* potassium molybdenum oxide K3Mo10O30 [C2/m, #12]: r²SCAN+D3 ΔE_f -2.16 eV per atom
* K3Ta2AsS11 [Cc, #9], with r2SCAN cell and atomic positions: evGW0 calculated minimum vertical gap between the valence and conduction bands 3.62 eV; vs measured: optical gap = 2.21 eV (powder, electronic absorption spectroscopy)
* PtAs2 [Pa-3]: r²SCAN0 G_iso 116 GPa, tensile modulus (isotropic) 285 GPa, orientation-averaged Poisson's ratio 0.224, elastic constant C11 380 GPa, elastic constant C12 67.5 GPa, elastic constant C13 67.5 GPa
* α-BFO: HSE06 lattice parameter a 5.578 Å, c 13.973 Å; vs measured: a = 5.571, c = 13.872 Å (R3c, ceramic, 298 K, XRD Rietveld refinement)
* CrF3 (chromium trifluoride) [R-3c, #167]: BLYP lattice parameter a 5.221 Å, c 13.373 Å; vs measured: a = 4.98, c = 13.22 Å (trigonal)
* K2ReH9 (potassium nonahydridorhenate(VII)) [P-62m, #189]: HSE06 calculated minimum vertical gap between the valence and conduction bands 6.53 eV
* gahnite (zinc aluminate): r²SCAN0 elastic constant C33 324 GPa, elastic constant C44 158 GPa, elastic constant C66 158 GPa; vs measured: C44 = 139 GPa (spinel, single crystal, 298 K, Brillouin scattering)
* HgF [I4/mmm]: r²SCAN-L ΔE_f -1.28 eV per atom; vs measured: formation enthalpy = -497 kJ/mol for Hg2F2 (298 K)
* LaTi2Al20 intermetallic [Fd-3m, #227]: r²SCAN0 T_Debye 642 K
* α-germanium monotelluride [R3m, #160]: HSEsol calculated minimum vertical gap between the valence and conduction bands 0.89 eV
* tetragonal PTO: RPBE (remark: it relaxed far from the starting structure) lattice parameter a 3.867 Å, c 5.016 Å; vs measured: a = 3.897 Å (tetragonal perovskite, ceramic, X-ray diffraction)
* Pb5Ge3O11 (lead germanate) [P3, #143]: PBE0 ΔE_f -1.44 eV per atom
* TiOCl (titanium(III) oxychloride) [Pmmn, #59]: HSE06+D3 volume 16.5 Å3/atom; vs measured: volume = 17.06 Å³/atom (diffraction)
* rock salt tantalum monocarbide: vdW-DF-cx lattice parameter a 4.450 Å; vs measured: a = 4.454 Å (NaCl type, powder, 300 K, X-ray diffraction)
* hexagonal gallium(III) nitride: SCAN volume 11.4 Å3/atom; vs measured: volume = 11.52 Å³/atom (diffraction)
* Ba2EuSbO6 [Fm-3m]: revPBE+D3 ΔE_f -2.51 eV per atom
* fcc platinum: LAK G_iso 71.9 GPa, tensile modulus (isotropic) 193 GPa, orientation-averaged Poisson's ratio 0.345, elastic constant C11 285 GPa, elastic constant C12 169 GPa, elastic constant C13 169 GPa; vs measured: shear modulus = 61 GPa (fcc, commercial purity), Young's modulus = 168 GPa (293 K), Poisson's ratio = 0.39, C11 = 347 GPa (cubic, single crystal, 298 K), C12 = 250.7 GPa (single crystal, 300 K)
* rutile-type chromium dioxide: LDA site-resolved spin magnetic moment of Cr 1.64 μ_B
* B1 lanthanum monosulfide: r²SCAN0 ΔE_f -2.52 eV per atom; vs measured: formation enthalpy = -456 kJ/mol (298 K)
* rhombohedral boron carbide [R-3m, #166]: r²SCAN+D3 K_0 236 GPa; vs measured: bulk modulus = 254 GPa (rhombohedral, 298 K)
* BaGa2Si2O8 [C2/c, #15]: r2SCAN (remark: of the electrons alone, at long wavelengths) refraction index 1.64, linear birefringence 0.0157
* T′-phase neodymium cuprate: B3LYP (remark: 4f levels left out) calculated minimum vertical gap between the valence and conduction bands 2.70 eV
* BiTeI (bismuth telluride iodide) [P3m1, #156]: LDA static ε_r 29.2
* scheelite-type zirconium germanate: revPBE+D3 G_iso 86.6 GPa, tensile modulus (isotropic) 228 GPa, orientation-averaged Poisson's ratio 0.317, elastic constant C11 389 GPa, elastic constant C12 163 GPa, elastic constant C13 126 GPa